{"compound": "alpha-quartz SiO2", "space_group": "P3121, no. 152", "method": "HSE06@PBE", "calculated bandgap [eV]": 7.67, "measured": "band gap 8.9 eV (hexagonal, direct)"}
{"compound": "PdNiSn2", "space_group": "P-3m1, no. 164", "method": "PET-OMat-S (machine-learned potential)", "elastic tensor component C44 [GPa]": 61.49, "Poisson's ratio (Voigt–Reuss–Hill average)": 0.351, "polycrystalline longitudinal sound velocity [km/s]": 4.189, "transverse acoustic velocity v_T in polycrystalline form [km/s]": 2.006, "θ_D^el [K]": 251.4}
{"compound": "BaAgBi", "space_group": "P63/mmc", "method": "PBEsol", "polycrystalline shear modulus in the Voigt-Reuss-Hill approximation [GPa]": 24.41, "Hill Young's modulus E_H [GPa]": 60.75, "elastic tensor component C11 [GPa]": 93.14, "elastic tensor component C12 [GPa]": 36.53, "elastic tensor component C13 [GPa]": 21.23, "elastic tensor component C33 [GPa]": 43.87}
{"compound": "GaBNP", "space_group": "P3m1", "method": "PBE", "average volume per atom [A^3/atom]": 12.1}
{"compound": "AlB2-type TiB2", "space_group": "P6/mmm", "system": "-1% biaxial strain in the (0001) plane", "method": "PBEsol", "out-of-plane strain normal to (0001) [%]": 0.472}
{"compound": "Rb3AgBr4", "space_group": "Pm-3m, no. 221", "method": "PBE", "remark": "doubtful", "orientationally averaged effective hole mass (harmonic average) [m0]": 1.171}
{"compound": "In3GaSb4", "space_group": "P-43m, no. 215", "method": "PET-OMAD-S (machine-learned potential)", "polycrystalline shear modulus in the Voigt-Reuss-Hill approximation [GPa]": 21.33, "Hill Young's modulus E_H [GPa]": 54.79, "elastic tensor component C11 [GPa]": 60.98, "elastic tensor component C12 [GPa]": 32.98, "elastic tensor component C44 [GPa]": 28.30, "Poisson's ratio (Voigt–Reuss–Hill average)": 0.284}
{"compound": "Heusler LiNi2Ge", "space_group": "Fm-3m", "method": "PET-OMat-S (machine-learned potential)", "average volume per atom [A^3/atom]": 11.4}
{"compound": "MgGeN2", "space_group": "P3m1, no. 156", "system": "(0001) in-plane biaxial strain of +0.8%", "method": "WC", "energy difference ΔE with respect to the unstrained lattice [meV atom⁻¹]": 1.242, "mean in-plane stress σ_∥ (positive = tensile) [GPa]": 2.443}
{"compound": "MgHgS2", "space_group": "P-4m2, no. 115", "system": "(001) in-plane biaxial strain of +1%", "method": "PBEsol on HSE06 bands with spin–orbit coupling", "directionally averaged electron mobility at 300 K [cm² V⁻¹ s⁻¹]": 216.1, "300 K electron mobility averaged within the strain plane [cm² V⁻¹ s⁻¹]": 216.9, "electron mobility μ_e normal to the strain plane at 300 K [cm² V⁻¹ s⁻¹]": 214.5}
{"compound": "Rb2PtC2", "space_group": "P-3m1, no. 164", "method": "GW (G0W0 from PBE)", "calculated bandgap [eV]": 1.50}
{"compound": "cubic BP", "system": "(110) in-plane biaxial strain of +0.75%", "method": "PBEsol", "average volume per atom [A^3/atom]": 11.7, "measured": "unstrained BP (F-43m): volume 11.68 Å³/atom (diffraction)"}
{"compound": "Ba3Li", "space_group": "Fm-3m, no. 225", "method": "PBE", "remark": "doubtful: it includes the strain energy of another functional's geometry", "mixing energy relative to Ba and Li in the Im-3m structure [meV atom⁻¹]": 133.0}
{"compound": "alpha-GeTe", "space_group": "R3m", "system": "at 1 GPa", "method": "r2SCAN", "volumetric strain [%]": -2.974}
{"compound": "wurtzite SiC", "system": "at a pressure of 4 GPa", "method": "r2SCAN", "average volume per atom [A^3/atom]": 10.1, "measured": "SiC (P63mc) at ambient pressure: volume 10.34 Å³/atom (diffraction)"}
{"compound": "zinc-blende ZnS", "space_group": "F-43m, no. 216", "system": "at a pressure of 2.5 GPa", "method": "PET-OMAD-S (machine-learned potential)", "remark": "without LO-TO splitting", "top zone-centre optical mode [cm-1]": 294, "measured": "ZnS (F-43m) at ambient pressure: highest zone-centre phonon 278 cm⁻¹ (at 16 K, by Raman scattering)"}